Task: estimate the RPBE result for InBSb2 (P-4m2) (remark: doubtful).
Answer: density of states within about 0.2 eV of the Fermi level 0.098 states/eV per atom

Q: What does r2SCAN give for LaIr<sub>3</sub>B<sub>2</sub> (#191)?
A: The resistivity from phonons at 300 K (along c) is 46.05 μΩ cm.

Q: What does PBE give for GaAlSb<sub>2</sub> (#21)?
A: The density of states within about 0.2 eV of the Fermi level is 0.368 states/eV per atom and the mean Fermi velocity is 10.21 10⁵ m/s.

Q: What does PET-OMAD-S (machine-learned potential) give for zinc-blende carborundum (-1.2% biaxial strain in the (001) plane)?
A: The volume is 10.2 Å³/atom.
In experiments on unstrained SiC (F-43m), the volume is 10.35 Å³/atom (diffraction).

Task: estimate the PBE result for HfIr<sub>3</sub> (#221).
Answer: volume 15.6 Å³/atom
Experiment gives it a volume of 15.13 Å³/atom (diffraction).

Task: estimate the r2SCAN result for cubic calcium difluoride.
Answer: volume 13.3 Å³/atom
As measured, it has a volume of 13.59 Å³/atom (diffraction).

Task: estimate the LDA result for B3 aluminum monophosphide.
Answer: bulk modulus 90 GPa
When AlP (F-43m) is measured, the bulk modulus is 95 GPa.

Task: estimate the PBEsol result for LuNi<sub>2</sub> Laves phase.
Answer: density of states within about 0.2 eV of the Fermi level 0.622 states/eV per atom, shear modulus (Hill average) 62.65 GPa, Young's modulus (Hill average) 164.6 GPa, elastic constant C11 209.0 GPa, elastic constant C12 115.8 GPa and elastic constant C44 76.38 GPa

Task: estimate the PBEsol result for Al2ScInN4 (R-3m).
Answer: density 5.549 g/cm³, mean distance to the nearest neighbour 2.124 Å, lattice constant a 3.054 Å, lattice constant c 29.99 Å and mean distance from the Al site to its 6 nearest neighbours 2.087 Å

Task: estimate the PET-OMAD-S (machine-learned potential) result for rock-salt hafnium(III) nitride (#225).
Answer: formation energy -1.94 eV/atom
Measurements on HfN (Fm-3m) find a formation enthalpy of -374 kJ/mol (298 K).

Task: estimate the PBEsol result for ZrTa2C3 (I4/mmm).
Answer: resistivity at 300 K 19.0 μΩ cm

Q: What does PBE+D3 give for rock-salt MgSe (Fm-3m)?
A: The formation energy is -1.29 eV/atom.
Experiment gives MgSe (Fm-3m) a formation enthalpy of -272.3 kJ/mol (rocksalt, 298 K).

Task: estimate the PBEsol result for SnSiO<sub>4</sub> (#109).
Answer: calculated band gap 2.35 eV

Task: estimate the PBE result for hcp hafnium metal (#194).
Answer: resistivity times mean free path, ρλ (along c) 11.65 10⁻¹⁶ Ω m²

Q: What does GLLB-SC give for c-boron nitride (+2% biaxial strain in the (001) plane)?
A: The electron effective mass is 0.40 m_e.

Q: What does r2SCAN give for Ag2CuSn (I-4m2)?
A: The resistivity times mean free path, ρλ (in the basal plane) is 12.56 10⁻¹⁶ Ω m², the resistivity times mean free path, ρλ (along c) is 15.20 10⁻¹⁶ Ω m², the Poisson's ratio (Hill average) is 0.405, the longitudinal speed of sound in a polycrystal is 3.581 km/s, the transverse speed of sound in a polycrystal is 1.433 km/s and the elastic Debye temperature is 186.8 K.